Calculated properties

In the lab, unstrained Sr3V2O8 (R-3m) shows a band gap of 3.45 eV (powder, 295 K, UV-visible diffuse reflectance). At the HSE06 hybrid DFT level, monoclinic Sr₃V₂O₈ in C2, No. 5 (+0.8% biaxial strain in the (001) plane) shows a computed direct gap Eg,dir of 5.426 eV.